We ran DFT-PBEsol on SrHg3Ga in I4mm (+1.5% uniaxial strain along [100]) and found that its cell volume per atom is 24.7 Å³ per atom.
When SnZnBa₂ in No. 225 is calculated with PBEsol+SOC, the cell volume per atom is 34.5 Å³ per atom.
We ran DFT (LDA) on GaMo₆Sb in No. 200 and found that its cell volume per atom is 15.3 Å³ per atom.
When Na₃Fr₂Br₅ in No. 12 is calculated with DFT-PBEsol, the cell volume per atom is 35.1 Å³ per atom.
When Sr3Ca5N4F4 in Cm is calculated with SOGGA11, the cell volume per atom is 18.5 Å³ per atom.
We ran r2SCAN+rVV10 on Zr2TiRh in P4/mmm and found that its cell volume per atom is 18.6 Å³ per atom.
When KGaPo2 in I4/mcm is calculated with DFT-r2SCAN, the cell volume per atom is 35.1 Å³ per atom.
We ran DFT-HSE06 on AgYBaSe₃ in No. 63 and found that its cell volume per atom is 27.2 Å³ per atom. In experiments on AgYBaSe3 (Cmcm), the volume is 26.36 Å³/atom (diffraction).
When In₅As₂Sb₃ in No. 44 (-3% isotropic strain within the (001) plane) is calculated with DFT-r2SCAN, the cell volume per atom is 31.5 Å³ per atom.
When Pd5InP in P4/mmm is calculated with DFT-PBEsol, the cell volume per atom is 15.2 Å³ per atom.
We ran DFT-r2SCAN on SnRhSr in No. 129 and found that its cell volume per atom is 25.8 Å³ per atom.
We ran DFT-r2SCAN on Ca3PbF8 in Pm-3m (-0.8% biaxial strain in the (001) plane) and found that its cell volume per atom is 14.2 Å³ per atom.